Computed values

SrAs2O6 in P-31m was studied in HSE06 hybrid DFT, where its theoretical minimum direct energy gap equals 5.82 eV and its theoretical fundamental gap including spin–orbit effects equals 5.55 eV.

GaPSe2S2 in P222 was studied in HSE06 hybrid DFT, where its theoretical minimum direct energy gap equals 2.82 eV and its theoretical fundamental gap including spin–orbit effects equals 2.57 eV.

BaGeMoO6 in Fddd was studied in HSE06 hybrid DFT, where its theoretical minimum direct energy gap equals 4.23 eV, its theoretical fundamental gap including spin–orbit effects equals 4.22 eV, its calculated density equals 4.56 g/cc and its E_hull (compound itself excluded from the hull) equals 137 meV atom⁻¹.

AgTaWO6 in Ima2 was studied in HSE06 hybrid DFT, where its theoretical minimum direct energy gap equals 4.21 eV and its theoretical fundamental gap including spin–orbit effects equals 3.82 eV.

Ba2GeSi3O10 in P21 was studied in HSE06 hybrid DFT, where its theoretical minimum direct energy gap equals 6.25 eV.

Within HSE06 hybrid DFT, InSb-I is found to have a theoretical minimum direct energy gap of 0.37 eV. When it is measured, the band gap is 0.16 eV.

Within r2SCAN meta-GGA, Mg2Ga2O5 in R3m is found to have a theoretical minimum direct energy gap of 3.16 eV.

MgBeTe2 in I-42d was studied in HSE06 hybrid DFT, where its theoretical minimum direct energy gap equals 2.87 eV and its theoretical fundamental gap including spin–orbit effects equals 2.58 eV.